Simulation summary

compound	space group	system	theory	remark	result	lab value
Cd4MgSeS4	I-4, tetragonal	-	DFT (r2SCAN)	-	formation energy from the elements -0.98 eV/atom	-
6H-SiC	P63mc, hexagonal	biaxial ε_∥ = +0.8%, (0001) plane	GFN1-xTB (tight binding)	-	V/N 11.4 Å³ per atom	unstrained SiC (6-layer polytype, P63mc): volume 10.36 Å³/atom (diffraction)
MoTi3Si2	Fmm2, orthorhombic	uniaxially strained by +1% along [010]	DFT (LDA)	-	V/N 14.5 Å³ per atom	-
HfSSe	P3m1	at 6 GPa	PET-OMat-S+D3(BJ) (machine-learned potential)	-	V/N 20.5 Å³ per atom	-
MnSrCs2I2Br4	I4/mmm, tetragonal	-	optB88-vdW+U+SOC	-	highest spin magnetic moment among all atomic sites 4.589 μB; largest orbital moment magnitude on any atom 0.006 μB	-
Sn2Rh3Ba	P6/mmm, hexagonal	-	SevenNet-0 (machine-learned potential)	without LO-TO splitting	top zone-centre optical mode 199 cm^-1	-
Mg2GeO4	P-3m1, trigonal	-	DD-r²SCANH	-	calculated minimum direct band gap 7.431 eV	Mg2GeO4 (spinel, Fd-3m): optical gap 5.1 eV (film, spectroscopic ellipsometry)
WOI4	I4/m	-	DFT (LDA)	-	V/N 28.4 Å³ per atom	-